monoclinic KNH2: calculated and measured properties

### Formation energy
| source | value | notes |
|---|---|---|
| MACE-MPA-0+D3(BJ) (machine-learned potential) | -0.527 eV/atom | calculated |
| DFT (PBE) | -0.354 eV/atom | calculated |
| r2SCAN meta-GGA | -0.417 eV/atom | calculated |
| lab | -28.3 kcal/mol, or -0.307 eV/atom | formation enthalpy, 298 K |

### Volume
| source | value | notes |
|---|---|---|
| r2SCAN meta-GGA | 13.08 Å³/atom | calculated |
| MACE-MPA-0+D3(BJ) (machine-learned potential) | 13.11 Å³/atom | calculated |
| DFT (PBE) | 13.96 Å³/atom | calculated |
| lab | 13.86 Å³/atom | diffraction |

### Density
| source | value | notes |
|---|---|---|
| DFT (PBE) | 1.63 g/cm³ | calculated |
| lab | 1.64 g/cm³ | 298 K |
| lab | 1.62 g/cm³ | - |